Calculated properties

When LuCuS₂ [Pnma, No. 62] is calculated with HSE06 hybrid DFT, the calculated lowest direct bandgap is 2.78 eV and the calculated E_gap with SO coupling is 2.69 eV.
We ran r2SCAN meta-GGA on oxygen in an interstitial position in Hf₆N₅ [C2/m, No. 12] and found that its E_b of one added O atom is 4.57 eV, its volume change on inserting one O atom is 1.3 Å³ and its change in total magnetization of the cell upon insertion of one O atom is 0.00 Bohr magnetons.
When Cu₄TeS₃ [Pmn2₁, No. 31] is calculated with r2SCAN meta-GGA, the calculated bandgap energy is 0.00 eV.
When spinel ZnGa₂O₄ is calculated with HSE06 hybrid DFT, the calculated bandgap energy is 4.36 eV.
When CrGe₁₅Te₈Se₈ [P1, No. 1] is calculated with r2SCAN meta-GGA, the largest atomic magnetic moment is 3.55 Bohr magnetons, the J_s is 0.06 T and the magnetic energy difference ΔE = E_other − E_FM (lowest-energy other order) is 2 meV per magnetic atom.
Experiment gives CuFeO2 (R-3m) a saturation moment per atom of 1.25 μB (delafossite, rhombohedral, powder, in a saturating field, 8 K, pulsed-field magnetization). We ran r2SCAN meta-GGA on delafossite CuFeO2 [R-3m] and found that its magnetic moment is 0.00 μ_B/atom.
When stannite-type Cu₂CdSnTe₄ is calculated with HSE06 hybrid DFT, the calculated bandgap energy is 0.69 eV.
When AgCuZnSnTe₄ [I4̄, No. 82] is calculated with r2SCAN+rVV10, the ρ is 6.02 g/cm3, the energy above the lowest-energy combination of other phases is 17 meV atom⁻¹ and the cohesive energy per atom is 3.05 eV/atom.
When RbAlMo₂O₈ [P3̄m1, No. 164] is calculated with r2SCAN+rVV10, the enthalpy of formation is -2.46 eV/atom.
We ran DFT-LDA on the (101̄) Sc₆N₅ surface [C2/m, No. 12] and found that its work function Φ is 3.00 eV.
When Na₃VO₄ [I4̄2m, No. 121] is calculated with r2SCAN meta-GGA, the bulk elastic modulus is 54 GPa.
We ran PBEsol against the same mixture relaxed again on La₂Ni₂Ge [Immm, No. 71] (compare: mixture) and found that its PBEsol energy relative to the mixture of competing phases is -8 meV atom⁻¹.
When pyrite-type PtBi2 [Pa-3] (compare: structure) is calculated with BEEF-vdW against the same structure relaxed again, the E − E_ref in BEEF-vdW (ref: lower-energy structure in the trial report) is 7 meV atom⁻¹.
When clinopyroxene MgFeSi2O6 [C2/c] is calculated with r2SCAN meta-GGA, the ρ is 3.77 g/cm3, the energy above the lowest-energy combination of other phases is 52 meV atom⁻¹ and the cohesive energy per atom is 5.93 eV/atom.
When Rb₄TlSbCl₁₂ [P4/mmm, No. 123] is calculated with r2SCAN+rVV10, the mean atomic volume is 28.4 Å³/atom.
We ran the study of doping limits (r2SCAN, against HSE06's band edges) on Y₂ZrO₅ [Pnma, No. 62] and found that its p-type Fermi-level pinning energy above the valence-band maximum is 3.67 eV.